{"formula": "ordered W₀.₅Mo₀.₅Se₀.₅Te₁.₅", "case": "S_Te center (site 1 of 3) in a sheet, 1 in 18", "xc": "r2SCAN", "lattice parameter a [Å]": 3.479, "b-axis length [Å]": 6.022, "vertical distance between the top and bottom atoms [Å]": 3.833, "average distance from the dopant site to its 3 nearest neighbors [Å]": 2.403, "per-atom area change ΔA/A_0 [%]": -1.070}
{"formula": "pyrite-type GeN₂", "xc": "HSE06", "lattice parameter a [Å]": 4.657, "density ρ [g/cc]": 6.618, "mean nearest-neighbour distance [Å]": 1.626, "minimum interatomic distance [Å]": 1.438, "measured": "a = 4.67 Å"}
{"formula": "HfNb3O6", "sg": "R-3", "xc": "r2SCAN", "lattice parameter a [Å]": 8.152, "unit-cell parameter c [Å]": 14.55}
{"formula": "monoclinic Sn₂Ge₃C", "sg": "Cm", "xc": "r2SCAN", "lattice parameter a [Å]": 6.911, "b-axis length [Å]": 11.90, "unit-cell parameter c [Å]": 3.936, "density ρ [g/cc]": 5.834, "mean nearest-neighbour distance [Å]": 2.235, "average nearest-neighbor distance around C (CN = 4) [Å]": 2.105}
{"formula": "tetragonal Ta₂VSi₂", "sg": "P4/mbm", "xc": "r2SCAN", "lattice parameter a [Å]": 6.461, "unit-cell parameter c [Å]": 3.553, "density ρ [g/cc]": 10.50, "mean nearest-neighbour distance [Å]": 2.475, "minimum interatomic distance [Å]": 2.388}
{"formula": "rhombohedral ordered Hf₀.₅Zr₀.₅Ge", "sg": "R-3m", "xc": "r2SCAN", "lattice parameter a [Å]": 3.852, "unit-cell parameter c [Å]": 18.83}
{"formula": "monoclinic K₂SnZrSe₄", "sg": "P2/m", "xc": "r2SCAN", "lattice parameter a [Å]": 7.378, "b-axis length [Å]": 4.108, "unit-cell parameter c [Å]": 7.827}
{"formula": "monoclinic Sr₂CN₂ClBr", "sg": "Cm", "case": "Ga_C center, 12.5% Ga", "xc": "HSE06", "lattice parameter a [Å]": 9.945, "b-axis length [Å]": 4.295, "unit-cell parameter c [Å]": 7.503, "average distance from the dopant site to its 2 nearest neighbors [Å]": 1.757, "ΔV_atom/V_atom [%]": 1.352}
{"formula": "Ba4Sr3Ca2", "sg": "C2/m", "xc": "r2SCAN", "lattice parameter a [Å]": 19.82, "b-axis length [Å]": 6.869, "unit-cell parameter c [Å]": 7.963, "density ρ [g/cc]": 2.923, "mean nearest-neighbour distance [Å]": 4.107, "angle β between the conventional lattice vectors a and c [deg]": 110.8}
{"formula": "SnHg3S4", "sg": "I-42m", "case": "In substituting for Sn, 1 in 4", "xc": "r2SCAN", "lattice parameter a [Å]": 6.041, "unit-cell parameter c [Å]": 12.08, "average distance from the dopant site to its 4 nearest neighbors [Å]": 2.545, "ΔV_atom/V_atom [%]": -0.835}
{"formula": "tetragonal Ti₂Rh", "sg": "I4/mmm", "case": "Ta_Rh center, 1 in 9", "xc": "r2SCAN", "lattice parameter a [Å]": 3.096, "unit-cell parameter c [Å]": 9.649, "average distance from the dopant site to its 8 nearest neighbors [Å]": 2.718, "ΔV_atom/V_atom [%]": 1.377}
{"formula": "YbPdTl", "sg": "P31m", "case": "In substituting for Tl, 1 in 9", "xc": "r2SCAN", "lattice parameter a [Å]": 7.729, "unit-cell parameter c [Å]": 3.876, "average distance from the dopant site to its 4 nearest neighbors [Å]": 2.794, "ΔV_atom/V_atom [%]": -0.251}